Computed values

| Formula | Space group | System | Method | Remark | Result | expt. |
|---|---|---|---|---|---|---|
| monoclinic Zn2Pb2Se3Te | No. 6 | - | r²SCAN | - | average of the 4 shortest interatomic distances from the Pb site 3.040 Å | - |
| cubic PdCuSc2 | No. 225 | lattice fixed to that of Sc2PtPd | HSE | - | minimum optical phonon frequency ω_min at the Γ point (imaginary modes negative) 74.74 1/cm | - |
| monoclinic P | No. 10 | uniaxially strained by +1% along [010], zero transverse strain | HSE06+D3(BJ) | - | computed band-gap energy 0.00 eV | unstrained P (orthorhombic black phosphorus (A17), Cmce): band gap 0.35 eV |
| rhombohedral MoBr3 | No. 167 | - | PBE0 | not the ground state | minimum optical phonon frequency ω_min at the Γ point (imaginary modes negative) 65.43 1/cm | - |
| Ga5N2As2Sb | R3m | +2% biaxial strain in the (0001) plane | r²SCAN | - | minimum optical phonon frequency ω_min at the Γ point (imaginary modes negative) 40.31 1/cm | - |
| rhombohedral AlIn3Se6 | No. 146 | (0001) biaxial strain, ε = -0.75% | r2SCAN-L | doubtful: the gap is so narrow that the bands may be crossed or inverted | computed smallest direct gap 0.240 eV | - |
| hexagonal Ga3Ag2Ba | No. 191 | - | GGA-PBEsol | - | computed band-gap energy 0.00 eV | - |
| orthorhombic CoGe2 | No. 64 | +3% (100) biaxial strain, out-of-plane dimension fixed | r²SCAN | - | minimum optical phonon frequency ω_min at the Γ point (imaginary modes negative) 103.8 1/cm | - |
| trigonal As2Se3 | No. 164 | +2.4% (0001) biaxial strain, out-of-plane dimension fixed | DFT-LDA | - | computed smallest direct gap 0.511 eV | unstrained As2Se3 (phase not stated): smallest direct gap 2.0 eV (single crystal, 300 K, optical absorption) |
| orthorhombic Sn2CaSe3 | No. 71 | under +1.5% shear between [001] and [010] | r2SCAN+D3(BJ) | doubtful | mean long-wavelength refractive index 3.976 | - |
| tetragonal TaAs | No. 109 | under +4.5% shear between [001] and [110] | vdW-DF2 | - | minimum optical phonon frequency ω_min at the Γ point (imaginary modes negative) 107.3 1/cm | - |
| rhombohedral Mg2SeTe | No. 166 | - | GGA-PBEsol | - | Debye temperature Θ_D from the average sound velocity 329.6 K | - |
| orthorhombic CaMg3O4 | No. 47 | - | SCAN0 | - | computed smallest direct gap 6.963 eV | - |
| trigonal GaGeO3 | No. 162 | - | HSE | - | computed smallest direct gap 3.857 eV | - |
| Al4SiC4 | P63mc | +2.25% uniaxial strain along [11-20], other dimensions held | r2SCAN+D3(BJ)-ATM | without LO-TO splitting | highest phonon wavenumber at q = 0 (without LO–TO splitting) 918 1/cm | - |
| monoclinic Ga3V2Nb | No. 12 | - | DFT-LDA | - | electronic density of states near the Fermi level (within about 0.2 eV) 0.644 states/eV per atom | - |
| orthorhombic AlAuZr | No. 38 | - | mBEEF | - | V/N 18.1 Å3/atom | - |
| monoclinic TeS2 | No. 5 | - | HSE06+D3 | without LO-TO splitting | highest phonon wavenumber at q = 0 (without LO–TO splitting) 462 1/cm | - |
| HfSeH2 | R3m | - | DD-r2SCANH | - | computed band-gap energy 1.14 eV | - |
| full-Heusler Fe2TiGe | - | lattice fixed to that of TiFe2Si | DFT-LDA | - | magnetization M 0.00 μB per atom | - |
| tetragonal SnHgAg2Se4 | No. 121 | - | GGA-PBEsol | - | c44 19.97 GPa; max. Γ phonon freq. (computed cell) 220.0 1/cm; Poisson's ratio ν_H in the Hill approximation 0.385; polycrystalline longitudinal sound velocity 3.325 km/s; transverse elastic wave velocity in the polycrystal 1.440 km/s; Debye temperature Θ_D from the average sound velocity 160.8 K | - |
| InGa2PSb2 | Cm | - | PET-MAD-S 1.6 (machine-learned potential) | - | enthalpy of formation -0.25 eV/atom | - |
| IrCu2Al | F-43m | - | HSE | - | electronic density of states near the Fermi level (within about 0.2 eV) 0.275 states/eV per atom; mean Fermi speed 9.173 10⁵ m/s | - |
| orthorhombic AuTa | No. 67 | external pressure of 5 GPa | r²SCAN | without LO-TO splitting | highest phonon wavenumber at q = 0 (without LO–TO splitting) 193 1/cm | - |